First-principles data

MnCdSeTe in R-3m, #166 by PET-OMat-S (machine-learned potential) (remark: doubtful: it relaxed to a cell whose proportions differ from the given one's by over 8%; without LO-TO splitting) → top optical phonon 167 cm⁻¹
ZnS in P63mc, #186, (0001)-plane biaxial strain: +0.8% by PBEsol → theoretical band gap 2.01 eV [expt.: unstrained ZnS (phase not stated): band gap = 3.8 eV (298 K)]
SnSi2Ge3 in Imm2, #44 by LDA → lowest optical phonon at the zone centre (negative if imaginary) 62.53 cm⁻¹
Co3Nb3Ge2Si in P-62m, #189, (10-10)-plane biaxial strain: -2% by PBEsol → density of states within about 0.2 eV of the Fermi level 0.819 states/eV per atom, spin polarisation near the Fermi level -10.73 %, largest spin moment on one atom 0.326 μB, energy relative to the unstrained cell 13.38 meV/atom, mean in-plane stress, positive in tension -7.457 GPa
C15 V2Ta in Fd-3m, #227 by vdW-DF-cx → density of states within about 0.2 eV of the Fermi level 1.344 states/eV per atom
ReSSe, freestanding sheet by PBE → work function 4.26 eV
AlGa2P3 in Imm2, #44, applied [001]–[100] shear of +2.25% by HSE06@PBE → theoretical smallest direct gap 2.721 eV
SnGeSi2O8 in P321, #150, P321 ordered phase, 100% dissimilar pairs by PBEsol+D3 → mean electron mass 0.61 electron masses
TaRuN2 in P-6, at 3 GPa by LDA → density of states within about 0.4 eV of the Fermi level 0.652 states/eV per atom
GaIn2BiS6 in R3, #146 by PBE → energy of formation -0.44 eV per atom
SnGeSi14 in P-42m by GFN1-xTB (tight binding) (remark: without LO-TO splitting) → top optical phonon 461 cm⁻¹
ordered Ge0.25Si0.75O2 in C2, #5, (001)-plane biaxial strain: +2.4% by r²SCAN → volume 15.2 Å³ per atom
wolframite NbInO4 by HSE06@PBE → theoretical smallest direct gap 5.149 eV
ZnHgSeTe in R3m, #160, +2.4% (0001) biaxial strain, out-of-plane dimension fixed by PBE → energy relative to the unstrained cell 10.09 meV/atom, mean in-plane stress, positive in tension 2.123 GPa
wurtzite CdSe in P63mc, +3% uniaxial strain along [0001] by bond-order (force field) (remark: without LO-TO splitting) → top optical phonon 224 cm⁻¹
Zn6CaO7 in Imm2, #44 by MACE-MPA-0 (machine-learned potential) (remark: without LO-TO splitting) → top optical phonon 517 cm⁻¹
NaSbTe2 in R-3m, #166, +2.4% [0001] uniaxial strain by LDA → volume 30.1 Å³ per atom
ordered In0.75Ga0.25P in Cm, #8 by vdW-DF-cx → theoretical band gap 0.67 eV [expt.: In0.75Ga0.25P (P63mc): band gap = 1.6 eV (nanostructure, 10 K, photoluminescence assigned to band-to-band emission)]
ordered Zr0.5Hf0.5N in Pmmn, #59, -1.5% [010] uniaxial strain by PBE → volume 11.8 Å³ per atom
VTaSe5 in I4mm, #107, P = 3 GPa by CHGNet 0.3.0 (machine-learned potential) → volume 34.9 Å³ per atom
W2C in Pbcn, #60, (001)-plane biaxial strain: -1.6% by PBE → lattice constant a 4.674 Å, lattice constant b 6.005 Å, lattice constant c 5.303 Å, density 16.94 g/cm³, mean distance to the nearest neighbour 2.099 Å, shortest distance from C to its first shell of neighbours 2.099 Å [expt.: W2C (Pbcn): a = 4.719, b = 6.017, c = 5.181 Å (single crystal, single-crystal X-ray diffraction, on the paper's own axes); unstrained W2C (hexagonal (L'3), P63/mmc): density = 17.34 g/cm³ (X-ray density)]
Ni4Cu3MgO8 in R-3m, #166 by r²SCAN → net moment 0.31 μB per atom
Mg3Ag2S4 in P-43m by PBEsol → density 3.534 g/cm³, mean distance to the nearest neighbour 2.514 Å, lattice constant a 5.808 Å, mean distance from the S site to its 5 nearest neighbours 2.515 Å
Li6CSe in P-6m2, #187 by MACE-MPA-0 (machine-learned potential) → lowest optical phonon at the zone centre (negative if imaginary) 114.0 cm⁻¹
Sn8CuAu in C222, #21, applied [100]–[001] shear of +3% by PET-OMat-S (machine-learned potential) → energy relative to the unstrained cell 1.351 meV/atom, shear stress 0.574 GPa
Ga4P2AsSb in Cm, #8 by PBE → mean distance from the Ga site to its 4 nearest neighbours 2.491 Å
MoS2, freestanding sheet, in-plane strain: -1.2%, biaxial by RPBE → mean electron mass 0.50 electron masses
TiHfSr2O6 in Amm2, #38 by PBE (remark: doubtful) → hole mass (harmonic mean over directions) 1.380 m_e
Hf2Nb5N7 in C2/m by PET-OMAD-S (machine-learned potential) → bulk modulus 269 GPa
TiAlSrLaO6 in F-43m, #216 by SevenNet-0 (machine-learned potential) → energy of formation -3.25 eV per atom
ZnCdMgO3 in P3m1, #156 by revPBE → lowest optical phonon at the zone centre (negative if imaginary) 54.80 cm⁻¹
InScY6N8 in C2/m, #12, -1.2% [001] uniaxial strain by LDA → theoretical band gap 0.41 eV